DFT results

WC predicts that BaC$_{2}$N$_{2}$S$_{2}$ (C2/c, No. 15) has a calculated E$_{gap}$ of 3.8 eV.
DFT-PBE gives a (11$\bar{2}$0)-oriented surface of YScAlN$_{3}$ (P3m1, No. 156) (6.4 Å thick film) a calculated E$_{gap}$ of 1.4 eV.
HSE06@PBE gives a two-dimensional (2D) nanosheet of gallium selenide (C2/m, No. 12) (3 monolayers) a calculated E$_{gap}$ of 1.8 eV. Experiment gives GaSe (two tetralayers, P-6m2) a band gap of 3.0 eV (few layers, film, 2 layers, 77 K, STS).
DFT-PBE predicts that a (110)-oriented surface of PtPdAuIn (Pmm2, No. 25) (7.1 Å thick film) has a calculated E$_{gap}$ of 0.0 eV.
DFT (r2SCAN) predicts that W2Pt3Au3 (P4mm) has a calculated E$_{gap}$ of 0.0 eV.
HSE06@PBE gives a (001)-oriented surface of magnesium oxide (Fm$\bar{3}$m, No. 225) (6.3 Å thick film) a calculated E$_{gap}$ of 5.1 eV. In the lab, bulk MgO (Fm-3m) shows a band gap of 7.7 eV (direct, optical).
DFT (r2SCAN) gives a (10$\bar{1}$0)-oriented surface of SiAl$_{2}$ (P$\bar{3}$m1, No. 164) (22.2 Å thick film) a calculated E$_{gap}$ of 0.0 eV.
DFT-PBEsol predicts that a (100)-oriented surface of orthorhombic yttrium chromite (11.1 Å thick film) (remark: not the ground state) has a calculated E$_{gap}$ of 0.4 eV.